In experiments on Mg2 Si1 (Fm-3m), the formation enthalpy is -63.59 kJ/mol (cubic).
Q: What does PET-OMat-S (machine-learned potential) give for Mg2 Si1 [Fm-3m]?
A: The formation enthalpy is -0.1 eV atom⁻¹.

Task: estimate the TASK result for Cd3 S2 Se1 [Cc].
Answer: strong-absorption edge at α = 10 × 10⁴ cm⁻¹ 3.794 eV, optical reflectance for 589 nm light 15.56 %, refractive index at a wavelength of 589 nm 2.303, extinction coefficient k at 589 nm 0.001, refractive index at a wavelength of 193 nm 2.419 and extinction coefficient k at 193 nm 0.892

Task: estimate the hybrid DFT (HSE06) result for Mn1 Rh2 V1 [P4/mmm] (3/3 superlattice) (remark: not the ground state).
Answer: computed bandgap energy 0.0 eV

Q: What does DFT (r2SCAN) give for Mo2 Nb1 [P-3m1]?
A: The electronic density of states near the Fermi level (within about 0.4 eV) is 0.525 states/eV per atom.

Q: What does DFT-PBEsol give for A15 Mo3Sn?
A: The electronic density of states near the Fermi level (within about 0.4 eV) is 0.573 states/eV per atom.

Q: What does DSH give for N2 W1 [P-6m2]?
A: The computed bandgap energy is 1.6 eV.

Q: What does PET-OMAD-S (machine-learned potential) give for Rb2AgAuC4 [P-4m2] (2 + 2 superlattice)?
A: The formation enthalpy is 0.4 eV atom⁻¹.

Q: What does mTASK give for B4 MgS?
A: The electron band mass is 0.33 m_e.

Task: estimate the hybrid DFT (HSE06) result for Al1 Au1 Hf2 [I4/mmm].
Answer: electronic density of states near the Fermi level (within about 0.4 eV) 0.647 states/eV per atom

Q: What does rev-vdW-DF2 give for SnSeS [P3m1] (2 + 2 superlattice)?
A: The directionally averaged hole effective mass (harmonic mean) is 1.117 m_e.

Task: estimate the DFT (r2SCAN) result for YPtPdIn [P63mc].
Answer: atomic volume 20 Å³ per atom

Q: What does PET-OMat-S (machine-learned potential) give for LaCoInGaBi [Pmmm] (1 + 1 superlattice)?
A: The polycrystalline shear modulus in the Voigt-Reuss-Hill approximation is 26.37 GPa, the Hill-averaged Young's modulus is 69.13 GPa, the highest Γ-point phonon frequency of the simulation cell is 301.7 cm-1, the VRH Poisson's ratio is 0.311, the polycrystalline longitudinal sound velocity is 3.472 km/s and the vt (polycrystal) is 1.820 km/s.

Task: estimate the PET-MAD-S 1.6 (machine-learned potential) result for Sb1 Se1 Te1 [C2/m].
Answer: highest Γ-point phonon frequency of the simulation cell 218.5 cm-1

When Mg1 O1 (Fm-3m) is measured, the volume is 9.34 Å³/atom (296 K, diffraction).
Q: What does r²SCAN-L give for Mg1 O1?
A: The atomic volume is 9 Å³ per atom.

Q: What does DFT-PBEsol give for Ca1 Ga7 Mg1 Sr1 [P-4m2] (2/2 superlattice)?
A: The formation enthalpy is -0.4 eV atom⁻¹.

Q: What does DFT (r2SCAN) give for KNaYb2Se4 [P-6m2] (1 + 1 superlattice)?
A: The directionally averaged hole effective mass (harmonic mean) is 0.501 m_e.